| Formula | Symmetry | System | Functional | Remark | Theoretical minimum direct band gap [eV] | experiment |
|---|---|---|---|---|---|---|
| Sb$_4$S$_3$SeTe$_2$ | - | isolated sheet, uniaxial strain of +2.4% in the sheet plane, transverse to the shortest primitive vector, no Poisson relaxation | HSE06@PBE | - | 1.450 | - |
| BaSrTi2O6 | P4/mmm | on the lattice of BaSrHf2O6 | HSE06 | - | 2.968 | BaSrTi2O6 (alloy, Pm-3m): smallest direct gap 3.96 eV (film, optical transmittance) |
| wurtzite SiC | - | uniaxial strain ∥ [1$\bar{1}$00]: +2.4% | PBE | - | 3.787 | unstrained SiC (3C, F-43m): smallest direct gap 6.0 eV (298 K) |
| HfSSe | No. 11 | - | HSE06@PBE | - | 1.700 | - |
| scandium gallium aluminum nitride (ScGaAl$_4$N$_6$) | No. 8 | - | PBE0 | - | 5.661 | - |
| YInAlN3 | P21 | - | optB86b-vdW | - | 2.243 | - |
| Mg3ZnO4 | Pm-3m | - | HSE06 | - | 5.224 | - |
| NaLi$_2$CuTiSe$_4$ | No. 111 | -3% biaxial strain parallel to (001), zero out-of-plane strain | HSE06 | - | 2.974 | - |
| GeSi$_3$ | No. 11 | - | r2SCAN | - | 0.492 | - |
| In$_5$Ga$_3$Se$_5$S$_3$ | No. 6 | +3% (001) biaxial strain | PBE+D3(BJ) | doubtful: the gap is so narrow that the bands may be crossed or inverted | 0.079 | - |
| InAl$_2$SbAs$_2$ | No. 44 | - | WC | - | 0.226 | - |
| ordered K0.5Li0.5HS | P-4m2 | under 12 GPa | r2SCAN | - | 2.472 | - |
| β-MgCl$_2$ | - | - | GW (G₀W₀@PBE) | - | 8.130 | MgCl2 (R-3m): band gap 9.2 eV |
| strontium hafnium oxide (SrHfO$_3$) | No. 194 | - | r2SCAN | - | 4.307 | SrHfO3 (Pnma): band gap 6.1 eV (film, spectroscopic ellipsometry) |
| MoSeTe | No. 164 | -1.2% (0001) biaxial strain | HSE06@PBE | - | 1.771 | - |
| GaAlO3 | Cm | - | mBJ | - | 5.396 | GaAlO3 (alloy, R-3c): band gap 6.45 eV (film, XPS energy-loss onset) |
| WSeTe | P63mc | - | HSE06@PBE | - | 1.932 | - |
| scandium copper indium oxide (ScCu$_3$In$_2$O$_6$) | No. 12 | - | vdW-DF-cx | - | 1.249 | - |
| GeSi3O8 | Cmmm | -2.25% uniaxial strain along [010] | PBE | - | 3.768 | - |
| yttrium indium nitride (YInN$_2$) | No. 166 | - | PBEsol | - | 1.662 | - |
| β-Li$_3$VO$_4$ | - | - | PBEsol | - | 4.151 | optical gap 3.87 eV (single crystal, UV-visible transmission edge) |
| half-Heusler TiPtGe | No. 216 | - | GW (G₀W₀@PBE) | - | 2.246 | - |
| potassium copper chromium oxide (K$_3$CuCr$_2$O$_8$) | No. 164 | keeping the K$_3$NaCr$_2$O$_8$ lattice | r2SCAN | - | 1.231 | - |
| indium gallium nitride (InGa$_2$N$_3$) | No. 8 | +3% (001) biaxial strain | PBE+D3(BJ) | - | 0.675 | - |
| cesium sodium selenide (CsNaSe) | No. 129 | - | PBE0@PBE | - | 3.692 | - |
| TiO$_2$-II | - | - | HSEsol | - | 4.134 | TiO2 (anatase, I41/amd): smallest direct gap 3.98 eV (experiment quoted from earlier work) |
| vacancy-ordered double perovskite Cs2PdBr6 | Fm-3m | - | HSE06@PBE | - | 1.640 | - |
| cesium oxide (CsO) | No. 71 | - | LDA | - | 1.722 | - |
| Ga4AlAs5 | Imm2 | - | PBE+D3(BJ) | - | 0.745 | Al0.2Ga0.8As (alloy, F-43m): band gap 1.7 eV (film, host layers of quantum well solar cell) |
| magnesium zinc oxide (MgZnO$_2$) | No. 166 | - | LDA | - | 2.967 | MgZnO2 (alloy, P63mc): band gap 4.5 eV (film) |
| Mg2GeSnO6 | Cc | +0.5% biaxial strain in the (100) plane | AM05 | - | 2.287 | - |
| silver vanadium oxide (Ag$_3$VO$_4$) | No. 2 | +1% (001) biaxial strain | HSE06 | - | 2.455 | - |